First-principles data

With DFT-PBEsol, we obtain for SrBe2PAs (space group I4mm) a bulk modulus of 71 GPa.
With DFT-HSE06, we obtain for rhombohedral Cd2Pb2S3Te (space group R3m) a calculated band gap of 1.40 eV.
With DFT-PBEsol, we obtain for monoclinic SrCaPb2TeSeS2 (space group Pm) a formation energy of -1.23 eV per atom.
With rev-vdW-DF2, we obtain for monoclinic ZrSn2S2Se4 (space group C2/m) a shear modulus (Hill average) of 16.68 GPa, a Young's modulus (Hill average) of 42.55 GPa and a Poisson's ratio (Hill average) of 0.276.
With DFT-r2SCAN, we obtain for CuAuIn (space group Imma) (remark: without LO-TO splitting) a highest zone-center phonon of 220 cm⁻¹.
With DFT-HSE06, we obtain for Mg2Cd2Hg2TeS5 (space group C2) a calculated smallest direct gap of 1.612 eV.
With SevenNet-0 (machine-learned potential), we obtain for monoclinic AgBiO3 (space group C2/m) a formation energy of -0.63 eV per atom.
Calculations on Ga2AlNP2 (space group P3m1) (+1% biaxial strain in the (0001) plane) with TM (remark: doubtful: the cell isn't fully relaxed) yield a calculated band gap of 0.00 eV.
With DFT-r2SCAN, we obtain for Mg3Pt3Ge (space group R-3m) (on the lattice of Mg3Rh3Ge) a calculated band gap of 0.00 eV.
With PET-OMat-S (machine-learned potential), we obtain for tetragonal Ti2WIn (space group P4/mmm) a shear modulus (Hill average) of 69.06 GPa, a Young's modulus (Hill average) of 176.2 GPa, an elastic constant C11 of 233.8 GPa, an elastic constant C12 of 106.0 GPa, an elastic constant C13 of 87.14 GPa and an elastic constant C33 of 169.6 GPa.
With MGGAC, we obtain for trigonal GaPSiTe (space group P3m1) a calculated smallest direct gap of 1.570 eV.
With PBE0, we obtain for tetragonal CsRbLi2Se2 (space group P4mm) a calculated smallest direct gap of 3.958 eV.
Calculations on orthorhombic HgZnSe2 (space group Pmc21) with DFT-r2SCAN yield a volume of 25.9 Å³ per atom.
With HSEsol, we obtain for RbTlHfF6 (space group P312) a calculated smallest direct gap of 6.352 eV.
Experimentally, PbO2 (P42/mnm) has a volume of 13.88 Å³/atom (diffraction). Calculations on pyrite-type PbO2 (space group Pa-3) with DFT-PBEsol yield a volume of 12.9 Å³ per atom.
With DFT-HSE06, we obtain for orthorhombic MoS3 (space group Imma) (ε_biax = -2% in the (001) plane) (remark: without LO-TO splitting) a highest zone-center phonon of 477 cm⁻¹.
With DFT-HSE06, we obtain for orthorhombic Sn2Ge3C (space group Imm2) a volume of 22.0 Å³ per atom.
Calculations on trigonal Ca2MgS3 (space group P-3m1) with DFT-PBEsol yield a static dielectric constant of 12.8.
Experiment gives unstrained PbS (Fm-3m) a band gap of 0.41 eV (direct). With DFT-PBEsol, we obtain for galena (PbS) (space group Fm-3m) (+2% biaxial strain in the (111) plane, other dimensions held) a calculated band gap of 0.22 eV.
With MACE-MPA-0+D3(BJ) (machine-learned potential), we obtain for hexagonal LiIrTe2 (space group P63/mmc) an elastic constant C11 of 106.2 GPa, an elastic constant C12 of 60.29 GPa, an elastic constant C13 of 48.56 GPa, an elastic constant C33 of 91.87 GPa and an elastic constant C44 of -5.40 GPa.
With optB86b-vdW, we obtain for tetragonal VTaO4 (space group I41md) a calculated band gap of 0.00 eV.
With SevenNet-0 (machine-learned potential), we obtain for cubic ScPdNi4 (space group F-43m) a shear modulus (Hill average) of 47.44 GPa, a Young's modulus (Hill average) of 131.2 GPa, an elastic constant C11 of 240.5 GPa, an elastic constant C12 of 159.3 GPa, an elastic constant C44 of 52.66 GPa and a Poisson's ratio (Hill average) of 0.383.
Calculations on tetragonal Au5Li (space group P4/mmm) with WC (remark: doubtful) yield a density of states within about 0.2 eV of the Fermi level of 0.249 states/eV per atom.
Calculations on monoclinic Sr2CaNi3Si6 (space group C2/m) with DFT-r2SCAN yield a lowest optical phonon at the zone centre (negative if imaginary) of 96.96 cm⁻¹.
Calculations on LiNbRhGa (space group F-43m) with DFT-r2SCAN yield a mean lattice thermal conductivity at 300 K of 29.06 W/(m K) and a mean lattice thermal conductivity at 300 K with a single isotope of each element of 30.50 W/(m K).
With DFT-r2SCAN, we obtain for rhombohedral RbYSTe (space group R3m) (constrained to the CsYSTe lattice) a mean distance to the nearest neighbour of 3.077 Å and a mean distance from the Rb site to its 6 nearest neighbours of 3.622 Å.
Calculations on monoclinic Al2B2N2SbAs (space group Cm) with DFT-HSE06 yield a formation energy of -0.40 eV per atom.
Calculations on tetragonal Zr2As (space group I4/mmm) with DFT-HSE06 yield a lowest optical phonon at the zone centre (negative if imaginary) of 102.5 cm⁻¹.
With DFT-HSE06, we obtain for AlB2-type ZrB2 (space group P6/mmm) (+1% biaxial strain in the (10-10) plane) a density of states within about 0.2 eV of the Fermi level of 0.082 states/eV per atom, an energy relative to the unstrained cell of 3.957 meV/atom and a mean in-plane stress, positive in tension of 6.110 GPa.
With DFT-PBEsol, we obtain for tetragonal Sr4SnTe5 (space group I4/mmm) (-0.75% axial strain in the [001] direction) (remark: doubtful) a mean electronic relative permittivity of 10.69 and a long-wavelength refractive index (mean over directions) of 3.269.
Calculations on orthorhombic MgBeZnTe3 (space group Imm2) with HSE12s yield a highest zone-centre vibration of the computed cell of 459.5 cm⁻¹.
With DFT-PBEsol, we obtain for rhombohedral InSbO3 (space group R3m) (at a pressure of 3 GPa) a static dielectric constant of 10.4.